Benchmark for CsAg7S4 (P4/n)

Volume. Calculations give 22.16 Å³/atom with r2SCAN. In the lab it is 21.90 Å³/atom (296 K, diffraction).